Calculated properties

Sr2CuN2O8 (C2/m) by HLE17 -> largest spin moment on one atom 0.515 μB
pyrochlore yttrium ruthenate, -0.5% strain applied along the [001] axis by r²SCAN -> density of states within about 0.4 eV of the Fermi level 0.241 states/eV per atom, spin polarisation near the Fermi level -94.16 %, largest spin moment on one atom 1.604 μB, energy relative to the unstrained cell 0.282 meV/atom, uniaxial stress, positive in tension -1.262 GPa; vs observed: unstrained Y2Ru2O7 (cubic pyrochlore, Fd-3m): ordered moment = 1.36 μB (for Ru, neutron powder diffraction)
ZrCoSi (P63mc) by PET-OMat-S (machine-learned potential) -> elastic constant C44 81.07 GPa, Poisson's ratio (Hill average) 0.315, longitudinal speed of sound in a polycrystal 6.066 km/s, transverse speed of sound in a polycrystal 3.156 km/s, elastic Debye temperature 424.2 K
PtAgCuAl (Pmmm), -1.6% biaxial strain in the (001) plane by EAM (force field) (remark: doubtful: it relaxed to a cell whose proportions differ from the given one's by over 8%) -> volume 14.4 Å³/atom
Hf2MnIr2NiAl2 (P-4m2) by HSE -> calculated band gap 0.00 eV
Cs2PbF6 (Fm-3m) by r²SCAN -> lowest optical phonon at the zone centre (negative if imaginary) 43.36 cm⁻¹, mean electronic relative permittivity 2.144, long-wavelength refractive index (mean over directions) 1.464, birefringence (extraordinary less ordinary index) 0.000
Cr7Ge (I4/mmm) by PET-OMat-S (machine-learned potential) -> lowest optical phonon at the zone centre (negative if imaginary) 161.5 cm⁻¹
Al3N2As (Cmc21), under biaxial strain of +2.25% in the (001) plane, other dimensions fixed by GGA-PBEsol -> calculated smallest direct gap 1.899 eV